Computed values

Compound; Symmetry; Case; Method; Remark; Result; experimental value
O3-NaRhO2; -; +3% biaxial strain in the (0001) plane; PBEsol; -; "lattice constant a 3.216 Å; lattice constant c 14.84 Å; density 5.919 g/cm³; mean distance to the nearest neighbour 2.163 Å; shortest distance from Na to its first shell of neighbours 2.407 Å; longest distance from Na to its first shell of neighbours 2.407 Å"; unstrained NaRhO2 (R-3m): a = 3.097, c = 15.527 Å (diffraction)
tetragonal Ga2Al3As5; I-4m2, tetragonal; +1.6% biaxial strain in the (001) plane; PBE; -; "lattice constant a 4.128 Å; lattice constant c 28.20 Å; density 4.111 g/cm³; mean distance to the nearest neighbour 2.497 Å; shortest distance from Ga to its first shell of neighbours 2.507 Å; longest distance from Ga to its first shell of neighbours 2.507 Å"; -
monoclinic Ta4Nb2N3; C2/m, monoclinic; -; PBE; -; "lattice constant a 5.297 Å; lattice constant b 9.227 Å; lattice constant c 4.973 Å; density 13.00 g/cm³; mean distance to the nearest neighbour 2.158 Å; β of the conventional cell 90.01 °"; -
trigonal In3GaTeSe3; P3m1, trigonal; -; PBE+D3(BJ); -; "lattice constant a 4.044 Å; lattice constant c 16.60 Å; density 5.500 g/cm³; mean distance to the nearest neighbour 2.650 Å; shortest distance from In to its first shell of neighbours 2.620 Å; longest distance from In to its first shell of neighbours 2.801 Å"; -
tetragonal Co2NiSi6; I4/mmm, tetragonal; -; PBEsol; -; "lattice constant a 3.766 Å; lattice constant c 15.98 Å; density 5.056 g/cm³; mean distance to the nearest neighbour 2.293 Å; shortest distance from Ni to its first shell of neighbours 2.325 Å; longest distance from Ni to its first shell of neighbours 2.325 Å"; -
tetragonal Mg4ZnO5; I4/m, tetragonal; -2% biaxial strain in the (001) plane; PBEsol; -; "lattice constant a 6.545 Å; lattice constant c 4.286 Å; density 4.389 g/cm³; mean distance to the nearest neighbour 2.059 Å; shortest distance from Zn to its first shell of neighbours 2.099 Å; longest distance from Zn to its first shell of neighbours 2.143 Å"; -
monoclinic SiGe; C2/c, monoclinic; -; r2SCAN; -; "lattice constant a 9.581 Å; lattice constant b 6.800 Å; lattice constant c 6.787 Å; density 4.263 g/cm³; mean distance to the nearest neighbour 2.372 Å; β of the conventional cell 134.8 °"; -
LaBiAl2O6; R32; -; PBE; -; "lattice constant a 5.423 Å; lattice constant c 13.16 Å; density 7.396 g/cm³; mean distance to the nearest neighbour 2.031 Å; shortest distance from O to its first shell of neighbours 1.926 Å; longest distance from O to its first shell of neighbours 1.939 Å"; -
trigonal InAl2BN4; P3m1, trigonal; -; r2SCAN; -; "lattice constant a 3.101 Å; lattice constant c 10.14 Å; density 4.635 g/cm³; mean distance to the nearest neighbour 1.796 Å"; -
trigonal ZrMoN2; P-3m1, trigonal; -4.5% biaxial strain in the (0001) plane; PBE; -; "lattice constant a 2.837 Å; lattice constant c 5.979 Å; density 8.575 g/cm³; mean distance to the nearest neighbour 2.186 Å; shortest distance from Zr to its first shell of neighbours 2.283 Å; longest distance from Zr to its first shell of neighbours 2.283 Å"; -
hexagonal close-packed thallium; -; at 1.5 GPa; PBE; doubtful: the k-mesh, or the interpolation on it, may be too coarse; "lattice constant a 3.548 Å; lattice constant c 5.437 Å; mean distance to the nearest neighbour 3.404 Å; shortest distance from Tl to its first shell of neighbours 3.404 Å; longest distance from Tl to its first shell of neighbours 3.548 Å"; Tl (hexagonal, P63/mmc) at ambient pressure: a = 3.46, c = 5.53 Å
GeHfCSn; R3m; at 3 GPa; PBEsol; -; "lattice constant a 3.629 Å; lattice constant c 20.89 Å; density 7.984 g/cm³; mean distance to the nearest neighbour 2.277 Å; shortest distance from Hf to its first shell of neighbours 2.172 Å; longest distance from Hf to its first shell of neighbours 2.172 Å"; -